{"compound": "ZnGaGeN3", "space_group": "P21", "method": "HSE06", "calculated band gap [eV]": 2.92, "measured": "ZnGaGeN3 (alloy, P63mc): band gap 3.03 eV (diffuse reflectance)"}
{"compound": "Li2BeSe2", "space_group": "Ibam", "method": "r²SCAN+rVV10", "magnetic moment [μB per atom]": 0.00}
{"compound": "Fe5RuBe4Si6", "space_group": "I4/mmm", "method": "r2SCAN", "volume [Å³ per atom]": 10.0}
{"compound": "Si2ON2 (disilicon dinitride oxide)", "space_group": "Cmc21", "method": "r2SCAN", "formation energy [eV per atom]": -1.83, "measured": "formation enthalpy -887.5 kJ/mol (sinoite, 298.15 K)"}
{"compound": "Sc2SeS", "space_group": "R-3m", "method": "r2SCAN", "density [g/cm³]": 4.38, "energy above competing phases [meV/atom]": 41, "states at Fermi level [per eV per atom]": 0.48}
{"compound": "Cd2TeS", "space_group": "P-4m2", "method": "r2SCAN", "density [g/cm³]": 5.34, "energy above competing phases [meV/atom]": 29, "cohesive energy [eV/atom]": 2.50}
{"compound": "rhombohedral lithium metaniobate", "space_group": "R3c", "method": "r2SCAN", "density [g/cm³]": 4.64, "energy above competing phases [meV/atom]": -27, "cohesive energy [eV/atom]": 6.10, "measured": "density 4.64 g/cm³ (trigonal, X-ray density)"}
{"compound": "YVH6", "space_group": "C2/m", "method": "r2SCAN", "volume [Å³ per atom]": 8.1}
{"compound": "Mn7Sb2S10", "space_group": "C2/m", "method": "r²SCAN+rVV10", "largest atomic moment [μB]": 4.29, "magnetisation [T]": 0.00, "lead of parallel spins over the best other order [meV per magnetic atom]": -87}
{"compound": "Ga5Al5Sb8As2(20-1) surface", "space_group": "P2", "method": "r2SCAN", "surface energy [J/m²]": 0.63}
{"compound": "beta-potassium silyl", "system": "temperature: 300", "method": "Boltzmann equation in the hybrid HSE06", "mean width of the phonons, as a share of their frequency, at 300 K by the Boltzmann equation in HSE06 [%]": 12.47}
{"compound": "Mg3WN4", "space_group": "Pmn21", "method": "r2SCAN", "lattice thermal conductivity in its best direction at 300 K by the Boltzmann equation in r2SCAN [W/(m K)]": 41.81, "rise in the lattice thermal conductivity in r2SCAN at 300 K with one isotope of each element [%]": 3.7}
{"compound": "Cr3Tc2C4", "space_group": "R3m", "method": "a search for other structures (r²SCAN, from learned potentials' guesses)", "height above the crystal of the lowest other structure that a search finds [meV per atom]": -22}
{"compound": "Ge2SeS", "space_group": "R-3m", "method": "HSE06", "volume [Å³ per atom]": 20.9}
{"compound": "Ba2SnSbO6(110) surface", "space_group": "P4/mmm", "method": "r²SCAN+rVV10", "surface energy [J/m²]": 0.98}
{"compound": "Si3O6I", "space_group": "C2/m", "system": "gap: G0W0, wavelength: 589, thickness: 500", "method": "r²SCAN with independent particles and G0W0's gap, where absorption reaches 1 per μm", "remark": "by direct transitions alone, 0.10 eV above the indirect gap", "photon energy at which absorption reaches 1 per μm [eV]": 4.61}
{"compound": "LaNb4O6", "space_group": "P4/mmm", "method": "r²SCAN, intrinsic part, bands filled at 300 K", "spin Hall conductivity in r2SCAN [ħ/e S/cm]": -66, "spin Hall conductivity in r2SCAN with the spin along its own flow [ħ/e S/cm]": 62}
{"compound": "CdAs2", "space_group": "P41212", "method": "r²SCAN+rVV10", "volume [Å³ per atom]": 27.0}
{"compound": "CuZnO2", "space_group": "C2", "method": "r²SCAN+U", "magnetic moment [μB per atom]": 0.00}
{"compound": "NiMn5N5", "space_group": "P4/mmm", "method": "PBEsol", "magnetic moment [μB per atom]": 0.00}
{"compound": "TcOs2Al3Ge2", "space_group": "P4/mmm", "method": "r2SCAN", "magnetic moment [μB per atom]": 0.00}
{"compound": "Mg5ZrAg4In2", "space_group": "P4/mmm", "method": "r2SCAN", "calculated band gap [eV]": 0.00}
{"compound": "LiNbWO6", "space_group": "P1", "method": "r²SCANh", "remark": "without LO-TO splitting", "highest zone-center phonon [cm⁻¹]": 892}
{"compound": "AcHg2", "space_group": "Imma", "method": "PBEsol", "bulk modulus [GPa]": 57}
{"compound": "Mg2W3O8", "space_group": "P63mc", "method": "HSE06", "calculated least direct gap [eV]": 3.13, "calculated band gap with spin-orbit coupling [eV]": 3.00, "density [g/cm³]": 8.45, "energy above competing phases [meV/atom]": 10}
{"compound": "TbPdSn", "space_group": "Pnma", "method": "r2SCAN", "volume [Å³ per atom]": 22.1}
{"compound": "TiNbRu2(130) surface", "space_group": "Cmmm", "method": "r2SCAN", "work function [eV]": 4.04}
{"compound": "SiSF8(111) surface", "space_group": "P-4", "method": "r²SCAN+rVV10", "surface energy [J/m²]": 0.08}
{"compound": "WMo3Re4", "space_group": "Pm", "method": "r2SCAN", "density [g/cm³]": 16.27, "energy above competing phases [meV/atom]": 77, "cohesive energy [eV/atom]": 6.82, "states at Fermi level [per eV per atom]": 0.76}
{"compound": "chalcopyrite copper aluminium disulphide", "method": "r²SCAN+rVV10", "density [g/cm³]": 3.54, "cohesive energy [eV/atom]": 4.47, "measured": "density 3.47 g/cm³ (chalcopyrite)"}
{"compound": "AgIn5S8", "space_group": "F-43m", "system": "temperature: 600, bands: hse06, carriers: holes, doping: 19", "method": "r²SCAN's bands fitted to HSE06's (with spin-orbit coupling)", "band gap of the bands used, in HSE06 with spin-orbit coupling [eV]": 0.95}
{"compound": "Zr3GeC", "space_group": "Cmcm", "method": "r2SCAN", "shear modulus [GPa]": 96, "Young's modulus [GPa]": 237}